HfGeO4 [I41md]
functional: DFT-PBEsol
volumetric mass density: 7.963 g/cm3
mean nearest-neighbour (NN) spacing: 1.915 Å
lattice constant a: 6.542 Å
unit cell dimension c: 6.141 Å
mean Ge–neighbor distance (6 nearest neighbors): 1.934 Å
mean Hf–neighbor distance (6 nearest neighbors): 2.059 Å

B1 lithium chloride
functional: DFT-r2SCAN
volumetric mass density: 2.134 g/cm3
mean nearest-neighbour (NN) spacing: 2.546 Å
lattice constant a: 5.091 Å
average Li-site bond length (6 nearest neighbors): 2.546 Å
observed: density = 2.1 g/cm³ (298 K), a = 5.13 Å (cF8)

rhombohedral tantalum titanium carbide (TaTiC2) [R-3m]
functional: DFT-PBEsol
volumetric mass density: 10.03 g/cm3
mean nearest-neighbour (NN) spacing: 2.181 Å
lattice constant a: 3.097 Å
unit cell dimension c: 15.11 Å
average Ti-site bond length (6 nearest neighbors): 2.174 Å

trigonal strontium zinc arsenide (SrZn2As2) [P-3m1]
functional: DFT-PBEsol
volumetric mass density: 5.596 g/cm3
mean nearest-neighbour (NN) spacing: 2.640 Å
lattice constant a: 4.190 Å
unit cell dimension c: 7.187 Å
average Zn-site bond length (4 nearest neighbors): 2.539 Å
observed: a = 4.223, c = 7.268 Å (powder X-ray diffraction)

tetragonal indium scandium nitride (InSc2N3) [I-4m2]
functional: DFT-PBEsol
volumetric mass density: 4.680 g/cm3
mean nearest-neighbour (NN) spacing: 2.102 Å
lattice constant a: 3.479 Å
unit cell dimension c: 14.47 Å
average Sc-site bond length (4 nearest neighbors): 2.093 Å

trigonal TaMo2 intermetallic [P-3m1]
functional: DFT-PBEsol
volumetric mass density: 12.91 g/cm3
mean nearest-neighbour (NN) spacing: 2.732 Å
lattice constant a: 4.466 Å
unit cell dimension c: 2.777 Å
average Ta-site bond length (8 nearest neighbors): 2.755 Å

half-Heusler NiScSb, +1.5% biaxial strain parallel to (001)
functional: DFT-PBEsol
volumetric mass density: 6.665 g/cm3
mean nearest-neighbour (NN) spacing: 2.633 Å
d_min(Ni–first shell): 2.633 Å
maximum distance from Ni to its first-shell neighbors: 2.633 Å
(001) out-of-plane strain: -0.839 %

C15 V2Zr [Fd-3m]
functional: DFT-PBEsol
volumetric mass density: 6.720 g/cm3
mean nearest-neighbour (NN) spacing: 2.712 Å
lattice constant a: 7.254 Å
average Zr-site bond length (16 nearest neighbors): 3.041 Å
observed: density = 6.4 g/cm³, a = 7.419 Å (diffraction)

tetragonal AlBAs2 [P-4m2]
functional: DFT-PBEsol
volumetric mass density: 4.318 g/cm3
mean nearest-neighbour (NN) spacing: 2.216 Å
mean Al–neighbor distance (4 nearest neighbors): 2.406 Å
mean B–neighbor distance (4 nearest neighbors): 2.152 Å

cubic ordered AgBr0.25Cl0.75 [Pm-3m]
functional: DFT-PBEsol
volumetric mass density: 6.140 g/cm3
mean nearest-neighbour (NN) spacing: 2.754 Å
lattice constant a: 5.507 Å
mean Cl–neighbor distance (6 nearest neighbors): 2.754 Å
mean Br–neighbor distance (6 nearest neighbors): 2.754 Å

face-centered cubic rhenium
functional: DFT-PBEsol
volumetric mass density: 21.17 g/cm3
mean nearest-neighbour (NN) spacing: 2.744 Å
lattice constant a: 3.880 Å
smallest separation between any rhenium atom and another atom: 2.744 Å
observed: Re (hcp, P63/mmc): density = 21.02 g/cm³ (293 K)

trigonal GaScPAs [P3m1]
functional: DFT-PBEsol
volumetric mass density: 3.777 g/cm3
mean nearest-neighbour (NN) spacing: 2.433 Å
lattice constant a: 4.103 Å
unit cell dimension c: 6.652 Å
average Sc-site bond length (4 nearest neighbors): 2.543 Å

cubic ordered Hf0.25Ti0.75N [Pm-3m]
functional: DFT-PBEsol
volumetric mass density: 7.917 g/cm3
mean nearest-neighbour (NN) spacing: 2.148 Å
lattice constant a: 4.296 Å
mean Ti–neighbor distance (6 nearest neighbors): 2.148 Å
mean Hf–neighbor distance (6 nearest neighbors): 2.148 Å

K3Li5S4 [P-43m]
functional: DFT-PBEsol
volumetric mass density: 1.717 g/cm3
mean nearest-neighbour (NN) spacing: 2.718 Å
lattice constant a: 6.471 Å
mean Li–neighbor distance (4 nearest neighbors): 2.755 Å
mean K–neighbor distance (4 nearest neighbors): 2.902 Å

Zr2RuC [P63/mmc]
functional: DFT-PBEsol
volumetric mass density: 8.077 g/cm3
mean nearest-neighbour (NN) spacing: 2.409 Å
lattice constant a: 3.213 Å
unit cell dimension c: 13.59 Å
average Zr-site bond length (3 nearest neighbors): 2.290 Å

tetragonal ordered CuBr0.5Cl0.5 [P-4m2]
functional: DFT-PBEsol
volumetric mass density: 4.998 g/cm3
mean nearest-neighbour (NN) spacing: 2.325 Å
mean Br–neighbor distance (4 nearest neighbors): 2.423 Å
mean Cl–neighbor distance (4 nearest neighbors): 2.293 Å

rhombohedral nickel oxide (Ni3O2) [R-3m]
functional: DFT-PBEsol
volumetric mass density: 6.402 g/cm3
mean nearest-neighbour (NN) spacing: 1.768 Å
lattice constant a: 5.733 Å
unit cell dimension c: 5.688 Å
average O-site bond length (6 nearest neighbors): 2.313 Å

cubic lithium aluminum silicide (LiAlSi) [F-43m], -1% biaxial strain parallel to (110)
functional: DFT-PBEsol
volumetric mass density: 2.023 g/cm3
mean nearest-neighbour (NN) spacing: 2.539 Å
d_min(Li–first shell): 2.541 Å
maximum distance from Li to its first-shell neighbors: 2.553 Å
(110) out-of-plane strain: 0.433 %

NbW3 [Fm-3m]
functional: DFT-PBEsol
volumetric mass density: 16.66 g/cm3
mean nearest-neighbour (NN) spacing: 2.753 Å
lattice constant a: 6.357 Å
mean Nb–neighbor distance (8 nearest neighbors): 2.753 Å
mean W–neighbor distance (8 nearest neighbors): 2.753 Å

cubic ordered BeTe0.75Se0.25 [P-43m]
functional: DFT-PBEsol
volumetric mass density: 4.979 g/cm3
mean nearest-neighbour (NN) spacing: 2.329 Å
lattice constant a: 5.496 Å
mean Te–neighbor distance (4 nearest neighbors): 2.416 Å
mean Se–neighbor distance (4 nearest neighbors): 2.277 Å

δ-CuTi [P4/mmm]
functional: DFT-PBEsol
volumetric mass density: 6.785 g/cm3
mean nearest-neighbour (NN) spacing: 2.659 Å
lattice constant a: 2.659 Å
unit cell dimension c: 3.857 Å
average Ti-site bond length (12 nearest neighbors): 2.682 Å
observed: a = 3.14, c = 2.856 Å (δ, L1_0); CuTi (amorphous): density = 6.25 g/cm³

vacancy-ordered double perovskite cesium hafnium iodide
functional: DFT-r2SCAN
volumetric mass density: 4.877 g/cm3
mean nearest-neighbour (NN) spacing: 3.143 Å
lattice constant a: 11.80 Å
average Hf-site bond length (6 nearest neighbors): 2.848 Å
observed: a = 11.609 Å (crystal structure determination)

cubic sodium telluride [Fm-3m], -0.8% uniaxial deformation along [110]
functional: DFT-PBEsol
volumetric mass density: 3.049 g/cm3
mean nearest-neighbour (NN) spacing: 3.125 Å
d_min(Te–first shell): 3.125 Å
maximum distance from Te to its first-shell neighbors: 3.138 Å
avg. transverse strain ε_T: 0.207 %
observed: unstrained Na2Te (Fm-3m): density = 2.9 g/cm³

SbAl3As4 [P-43m]
functional: DFT-PBEsol
volumetric mass density: 4.155 g/cm3
mean nearest-neighbour (NN) spacing: 2.508 Å
lattice constant a: 5.856 Å
average Sb-site bond length (4 nearest neighbors): 2.743 Å

Zr2MoC [P63/mmc]
functional: DFT-PBEsol
volumetric mass density: 7.581 g/cm3
mean nearest-neighbour (NN) spacing: 2.441 Å
lattice constant a: 3.184 Å
unit cell dimension c: 14.49 Å
average Mo-site bond length (6 nearest neighbors): 2.923 Å

rhombohedral magnesium indium aluminum oxide (MgInAlO4) [R3m]
functional: DFT-PBEsol
volumetric mass density: 4.887 g/cm3
mean nearest-neighbour (NN) spacing: 1.944 Å
lattice constant a: 3.281 Å
unit cell dimension c: 25.16 Å
average Mg-site bond length (4 nearest neighbors): 1.967 Å

NbRuGe2 [I-4m2]
functional: DFT-PBEsol
volumetric mass density: 9.275 g/cm3
mean nearest-neighbour (NN) spacing: 2.620 Å
lattice constant a: 3.705 Å
unit cell dimension c: 8.850 Å
average Ge-site bond length (12 nearest neighbors): 2.797 Å

vacancy-ordered double perovskite cesium tellurium iodide, +0.8% biaxial strain parallel to (001)
functional: DFT-PBEsol
volumetric mass density: 4.867 g/cm3
mean nearest-neighbour (NN) spacing: 3.193 Å
d_min(Te–first shell): 2.931 Å
maximum distance from Te to its first-shell neighbors: 2.935 Å
(001) out-of-plane strain: -0.837 %
observed: unstrained Cs2TeI6 (cubic, Fm-3m): density = 4.7 g/cm³

tetragonal ordered PbTe0.5Se0.5 [P4/mmm]
functional: DFT-PBEsol
volumetric mass density: 8.318 g/cm3
mean nearest-neighbour (NN) spacing: 3.140 Å
mean Se–neighbor distance (6 nearest neighbors): 3.141 Å
mean Te–neighbor distance (6 nearest neighbors): 3.141 Å

ScAl2N3 [I-4m2]
functional: DFT-PBEsol
volumetric mass density: 3.344 g/cm3
mean nearest-neighbour (NN) spacing: 1.942 Å
lattice constant a: 3.200 Å
unit cell dimension c: 13.67 Å
average Sc-site bond length (4 nearest neighbors): 2.061 Å

rhombohedral ZrSiC2 [R3m]
functional: DFT-PBEsol
volumetric mass density: 4.531 g/cm3
mean nearest-neighbour (NN) spacing: 1.969 Å
lattice constant a: 3.284 Å
unit cell dimension c: 16.87 Å
average Zr-site bond length (4 nearest neighbors): 2.142 Å

tetragonal gallium aluminum antimonide (GaAl2Sb3) [I-4m2]
functional: DFT-PBEsol
volumetric mass density: 4.650 g/cm3
mean nearest-neighbour (NN) spacing: 2.662 Å
lattice constant a: 4.356 Å
unit cell dimension c: 18.41 Å
average Sb-site bond length (4 nearest neighbors): 2.664 Å